First-principles data

strontium oxide (SrO) (space group P4/nmm) by rev-vdW-DF2 → volume 17.0 Å³ per atom [experiment: SrO (Fm-3m): volume 17.01 Å³/atom (diffraction)]
β-manganese dioxide (space group P4_2/mnm), -1% biaxial strain parallel to (100) by PBE → volume 9.4 Å³ per atom [experiment: unstrained MnO2 (P42/mnm): volume 9.24 Å³/atom (diffraction)]